Computed values

r2SCAN predicts that Li2YSc3S6 (space group C2/m) has a formation energy per atom of -2.1 eV atom⁻¹.

r2SCAN predicts that Rh8SrY3 (space group #160) has a formation energy per atom of -0.6 eV atom⁻¹.

r2SCAN+U gives NpO6PuTl (space group #12) a formation energy per atom of -2.6 eV atom⁻¹.

r2SCAN gives LiS4TiU (space group #74) a formation energy per atom of -1.7 eV atom⁻¹.

r2SCAN predicts that MgMn2Se3 (space group #71) has a formation energy per atom of -1.1 eV atom⁻¹.

r2SCAN predicts that FePt4 (space group C2) has a formation energy per atom of -0.2 eV atom⁻¹.

r2SCAN predicts that SmMn6Sn6 (space group P6/mmm) has a formation energy per atom of -0.2 eV atom⁻¹.

r2SCAN+rVV10 gives TlCu3Te3 (space group R-3) a formation energy per atom of -0.1 eV atom⁻¹.

r2SCAN predicts that AlNb2Pd (space group #123) has a formation energy per atom of -0.4 eV atom⁻¹.

r2SCAN predicts that AgIn5Zr2 (space group #55) has a formation energy per atom of -0.3 eV atom⁻¹.

r2SCAN+rVV10 predicts that LiRbS3Th (space group #63) has a formation energy per atom of -2.0 eV atom⁻¹.

r2SCAN gives Be2Pt2Sr (space group #70) a formation energy per atom of -0.8 eV atom⁻¹.

r2SCAN gives Ca3MgSr (space group #221) a formation energy per atom of 0.0 eV atom⁻¹.

r2SCAN+rVV10 predicts that FrI2Li (space group #129) has a formation energy per atom of -1.5 eV atom⁻¹.

r2SCAN predicts that AlBa2Ge (space group #38) has a formation energy per atom of -0.5 eV atom⁻¹.

r2SCAN predicts that Au4Hf3Si2 (space group #189) has a formation energy per atom of -0.6 eV atom⁻¹.

r2SCAN+rVV10 gives C4H6ClCuN10 (space group P2/c) a formation energy per atom of 0.1 eV atom⁻¹.

r2SCAN+U predicts that FeO3Tl (space group #62) has a formation energy per atom of -1.3 eV atom⁻¹.

r2SCAN+U gives SrCr3O(PO4)3 (space group P21/m) a formation energy per atom of -2.6 eV atom⁻¹.

r2SCAN gives CuHNi (space group #123) a formation energy per atom of 0.0 eV atom⁻¹.

r2SCAN+U gives Cl7Li3Pu (space group #8) a formation energy per atom of -2.0 eV atom⁻¹.

r2SCAN+rVV10 gives GaSe2Te (space group #1) a formation energy per atom of -0.3 eV atom⁻¹.

r2SCAN gives InIr2O6 (space group #11) a formation energy per atom of -1.1 eV atom⁻¹.

r2SCAN+rVV10 gives Cs7P4Ta (space group #31) a formation energy per atom of -0.6 eV atom⁻¹.

r2SCAN+rVV10 gives AtRb3Sb (space group #12) a formation energy per atom of -0.9 eV atom⁻¹.

r2SCAN+rVV10 gives O2S2Sb3 (space group #12) a formation energy per atom of -0.8 eV atom⁻¹.

r2SCAN+rVV10 gives AgTe2Se3 (space group Immm) a formation energy per atom of 0.0 eV atom⁻¹.

r2SCAN gives TmPtAl (space group Pnma) a formation energy per atom of -1.3 eV atom⁻¹.

r2SCAN predicts that Ti6MnGe2 (space group P-62m) has a formation energy per atom of -0.4 eV atom⁻¹.

r2SCAN gives Ga3Rh (space group #63) a formation energy per atom of -0.4 eV atom⁻¹. Experiment gives Ga3Rh (P42/mnm) a formation enthalpy of -179.6 kJ/mol (powder, high-temperature direct synthesis calorimetry).

r2SCAN+rVV10 gives HfNa2Se4Sn (space group #10) a formation energy per atom of -1.2 eV atom⁻¹.

r2SCAN gives LaPd2Zn5 (space group Immm) a formation energy per atom of -0.5 eV atom⁻¹.